Crystal	Symmetry	Theory	Volume [Å3/atom]	experiment
CuIn2Ni2	P3m1, trigonal	SevenNet-0 (machine-learned potential)	16.1	-
ordered K0.75Rb0.25Cl2F	I4/mmm, tetragonal	DFT-HSE06	25.9	-
MgZnO2	P-6m2	DFT-PBEsol	11.2	-
Al6CuNi3Pt6	I4mm, tetragonal	DFT-PBEsol	13.7	-
CoRuSi2	P21, monoclinic	SevenNet-l3i5 (machine-learned potential)	12.2	-
ordered Sr0.5Ca0.5PtSi0.5Ge2.5	Amm2, orthorhombic	MACE-MPA-0 (machine-learned potential)	20.4	-
NU	Fm-3m, cubic	MACE-MPA-0 (machine-learned potential)	14.4	volume = 14.62 Å³/atom (diffraction)
Pt2S2Se4Ta	Cm, monoclinic	r2SCAN+D3(BJ)	20.7	-
Pb3SeSn2Te4	I4/mmm, tetragonal	DFT (LDA)	30.5	-
Al4Pd5Ta	P4/mmm, tetragonal	PET-OMat-S (machine-learned potential)	14.9	-
Mn5FeCo4	P4/mmm	PET-OMat-S (machine-learned potential)	11.4	-
ordered Si4Sn1.5Ge1.5C	C2, monoclinic	PET-OMAD-S (machine-learned potential)	19.6	-
Ru3Co2	P-3m1	MACE-MPA-0 (machine-learned potential)	12.9	-
roterbärite (BiCuPdSe3)	-	DFT-PBEsol	21.9	volume = 22.66 Å³/atom (diffraction)
Au2Cu3Pd	P4/mmm, tetragonal	DFT-PBEsol	13.8	-
W3Al8	C2/m	PET-MAD-S 1.6 (machine-learned potential)	14.9	-
Sr3Zn6Ga3Pb2Ge	Fmm2	PET-OMAD-S (machine-learned potential)	21.6	-
Ti4PdPt3	Fmm2	PET-OMAD-S (machine-learned potential)	15.1	-
ordered Cd3SnS2Te1.5Se0.5	Fmm2, orthorhombic	DFT-PBEsol	23.7	-
palmierite-type K2Mo2O8Pb	-	DFT-PBEsol	16.5	-
Ag3Cl4Li	I-42m, tetragonal	DFT-PBEsol	24.0	-
Ag3CuLaSi2	Pm, monoclinic	PET-OMAD-S (machine-learned potential)	17.6	-
CaGa2Al	Pnma	DFT-r2SCAN	21.1	-
Al2PtSiSr	I4mm, tetragonal	DFT-r2SCAN	19.6	-